Computed values

Ta2S3 (space group P2_1/m) was studied in DFT (r2SCAN), where its volume equals 17.8 Å³ per atom.
Within r²SCAN+U, Rb4Fe2O5 (space group C2/c) is found to have a volume of 19.9 Å³ per atom.
LaTeF (space group P4/nmm) was studied in DFT (r2SCAN), where its volume equals 23.7 Å³ per atom.
LaRhPdGe2 (space group P4/nmm) was studied in DFT (r2SCAN), where its volume equals 19.0 Å³ per atom.
Within DFT (r2SCAN), Li2PbTa2O7 (space group I4/mmm) is found to have a volume of 11.9 Å³ per atom.
Sr2CoScPO3 (space group P4/nmm) was studied in DFT (r2SCAN), where its volume equals 15.4 Å³ per atom.
Cs4Rb3KH8 (space group R-3m) was studied in r²SCAN+rVV10, where its volume equals 28.1 Å³ per atom.
Within DFT (r2SCAN), BaPt3In2 (space group P6/mmm) is found to have a volume of 21.7 Å³ per atom.
Na3In2GaO6 (space group C2/m) was studied in DFT (r2SCAN), where its volume equals 11.7 Å³ per atom.
Ba4CdRe2O12 (space group R3m) was studied in DFT (r2SCAN), where its volume equals 15.1 Å³ per atom.
Within r²SCAN+rVV10, Tl2PbMgBr6 (space group P2_1/c) is found to have a volume of 31.7 Å³ per atom.
Ba6Ni25S27 (space group Pm-3m) was studied in DFT (r2SCAN), where its volume equals 17.4 Å³ per atom. When Ba6Ni25S27 (Pm-3m) is measured, the volume is 17.54 Å³/atom (diffraction).
Within DFT (r2SCAN), Mg6Sn2Si (space group Immm) is found to have a volume of 24.2 Å³ per atom.
ScMgAu6 (space group C2/m) was studied in DFT (r2SCAN), where its volume equals 17.6 Å³ per atom.
Ca4Th3UN8 (space group R-3m) was studied in DFT (r2SCAN), where its volume equals 16.3 Å³ per atom.
CaMgSi (space group P4/nmm) was studied in DFT (r2SCAN), where its volume equals 23.3 Å³ per atom. When CaMgSi (Pnma) is measured, the volume is 22.93 Å³/atom (296 K, diffraction).
Within r²SCAN+rVV10, C9H14Br4 (space group P-1) is found to have a volume of 11.1 Å³ per atom.
ordered W0.75Mo0.25Mn2 (space group P3m1) was studied in DFT (r2SCAN), where its volume equals 13.0 Å³ per atom.
Within DFT (r2SCAN), K3BS3O12 (space group Ibca) is found to have a volume of 14.9 Å³ per atom.
Sr2InGe (space group P2_1/m) was studied in DFT (r2SCAN), where its volume equals 32.6 Å³ per atom.
La3Co2Cu4 (space group C2/m) was studied in DFT (r2SCAN), where its volume equals 20.5 Å³ per atom.
La4RuSn3 (space group Pmm2) was studied in DFT (r2SCAN), where its volume equals 30.3 Å³ per atom.
Within DFT (r2SCAN), Ag3CuPd3O8 (space group C2/m) is found to have a volume of 13.7 Å³ per atom.
Sr2PtGa2 (space group C2/m) was studied in DFT (r2SCAN), where its volume equals 26.8 Å³ per atom.